Task: estimate the DFT-r2SCAN result for Cu3Au-type PuPd3 (remark: not the ground state).
Answer: ΔEf -0.71 eV atom⁻¹

Task: estimate the DFT-r2SCAN result for LiPtNiGa (F-43m) (remark: without LO-TO splitting).
Answer: top zone-centre optical mode 461 cm-1

Task: estimate the DFT-r2SCAN result for stannite Cu2CdGeTe4 (biaxial ε∥ = +2.4%, (001) plane).
Answer: relative change in the (001) interplanar spacing -2.950 %

Task: estimate the HSE06+D3 result for C6H4BrNO (P21/c, no. 14) (P = 2 GPa).
Answer: lattice constant a 14.77 Å, unit-cell parameter b 6.026 Å, length of lattice vector c 6.379 Å, ρ_calc 2.197 g/cm³, average nearest-neighbor distance 1.211 Å and shortest N–neighbor distance in the first coordination shell 1.305 Å
Measurements on C6H4BrNO (P21/c) find a = 15.06 Å (290 K, X-ray diffraction, on the paper's own axes).